TiVCr2N4 (#6)
functional: HSE
remark: doubtful
net magnetic moment μ: 0.5 μB/atom

CaPdGa2Ge (#107)
functional: HISS
density of states within about 0.2 eV of the Fermi energy: 0.185 states/eV per atom

Cu5Ge (#155), +0.75% uniaxial deformation along [11-20]
functional: HSE
calculated electronic band gap: 0.0 eV

Ti2Ta2SSe7 (#156)
functional: OFR2
density of states within about 0.4 eV of the Fermi energy: 0.425 states/eV per atom

cobalt metatitanate (CoTiO3) (#62)
functional: PET-OMat-S (machine-learned potential)
volume: 10 Å^3/atom
experiment: CoTiO3 (R-3): volume = 10.27 Å³/atom (diffraction)

Sr4As2ClBr (#2), P = 3 GPa
functional: GGA-PBEsol
remark: doubtful: the gap is so narrow that the bands may be inverted
conduction-band effective mass: 0.25 m_0

Hf2ReS3Se3 (Cm), +0.5% biaxial strain in the (001) plane
functional: rVV10
volume: 23 Å^3/atom

Hg3GeS2Se2 (#65)
functional: rSCAN
calculated electronic band gap: 0.0 eV